Crystal & Space group & Case & Functional & Cell volume per atom [A^3/atom] & experiment \\
\hline
ZrPdGe & P6$_3$mc & - & optB86b-vdW & 17.7 & - \\
ordered Al$_{0.8}$Ga$_{0.2}$N & Immm & biaxially strained by -1.2% in the (001) plane & DFT-PBEsol & 8.3 & - \\
ScZrN & P$\bar{6}$m2 & - & DFT (LDA) & 15.1 & - \\
RhTeS$_2$ & C2/m & biaxially strained by +2.4% in the (001) plane & hybrid DFT (HSE06) & 21.7 & - \\
GeSi5C5Sn & P3m1 & at 20 GPa & BLYP & 11.9 & - \\
zirconium nitride bromide (ZrNBr) & P4/nmm & - & rVV10+U & 19.7 & ZrNBr (Pmmn): volume = 21.37 Å³/atom (diffraction) \\
In5GaS8 & I-4 & at 6 GPa & hybrid DFT (HSE06) & 19.7 & - \\
CdHg$_2$Se$_3$ & Cmc2$_1$ & - & DFT (r2SCAN) & 29.3 & - \\
ordered Hf$_{0.5}$Zr$_{0.5}$Zn & Fm$\bar{3}$m & - & MACE-MPA-0 (machine-learned potential) & 18.3 & - \\
HgZn5S3Se3 & P3m1 & - & PBEsol+D3 & 21.6 & - \\
AuZn & I4$_1$/amd & - & r2SCAN-L & 16.1 & AuZn (Pm-3m): volume = 15.58 Å³/atom (diffraction) \\
Sr$_2$BiSbO$_6$ & R$\bar{3}$ & at 2 GPa & DFT (r2SCAN) & 14.6 & - \\